paraguanajuatite (dibismuth triselenide) was studied in LDA, where its average volume per atom equals 27.3 Å^3/atom. In experiments on Bi2Se3 (R-3m), the volume is 28.38 Å³/atom (diffraction). Within PET-MAD-S 1.6 (machine-learned potential), BaSrZr2O6 (P4/mmm) (at 12 GPa) is found to have an average volume per atom of 13.6 Å^3/atom. Within PBE+D3, Ga3PAsSb (Imm2, no. 44) is found to have an average volume per atom of 24.7 Å^3/atom. Within GGA-PBE, SrMgCuBi2 (P3m1, no. 156) is found to have an average volume per atom of 30.0 Å^3/atom. MgHfTiO5 (Amm2, no. 38) (-2.4% uniaxial strain along [001]) was studied in SevenNet-0 (machine-learned potential), where its average volume per atom equals 12.5 Å^3/atom. NiMo (P4/mmm) was studied in LDA, where its average volume per atom equals 12.4 Å^3/atom. Sn2Ge2Se3Te (P4/mmm, no. 123) (at 0.5 GPa) was studied in LDA, where its average volume per atom equals 24.5 Å^3/atom. Within GGA-PBEsol, YHg (Pm-3m, no. 221) (-2% biaxial strain in the (001) plane) is found to have an average volume per atom of 24.3 Å^3/atom. Experiment gives unstrained YHg (Pm-3m) a volume of 24.96 Å³/atom (diffraction). Within GGA-PBE, NbTi3Si4 (Pmmm, no. 47) (+0.75% biaxial strain in the (100) plane) is found to have an average volume per atom of 15.1 Å^3/atom. ZrNb5N6 (Cmmm, no. 65) was studied in SevenNet-0 (machine-learned potential), where its average volume per atom equals 11.5 Å^3/atom. AlBiO2Te (I4mm, no. 107) was studied in GGA-PBE, where its average volume per atom equals 19.8 Å^3/atom. InLi7O4 (Pmmm, no. 47) was studied in MACE-MPA-0 (machine-learned potential), where its average volume per atom equals 11.6 Å^3/atom. SnSi2O6 (C222, no. 21) (+1.2% uniaxial strain along [010]) was studied in rigid-ion Morse (force field), where its average volume per atom equals 16.9 Å^3/atom. Within PET-MAD-S 1.6 (machine-learned potential), ScAlN2 (P3m1) (at 3 GPa) is found to have an average volume per atom of 12.2 Å^3/atom. WMo3S6Te2 (Imm2, no. 44) (+1.5% biaxial strain in the (010) plane) was studied in PET-OMAD-S+D3(BJ) (machine-learned potential), where its average volume per atom equals 18.6 Å^3/atom. Within WC, silver(I) perrhenate (I4_1/a, no. 88) (+2.4% biaxial strain in the (100) plane) is found to have an average volume per atom of 13.8 Å^3/atom. In the lab, unstrained AgReO4 (I41/a) shows a volume of 14.18 Å³/atom (297 K, diffraction).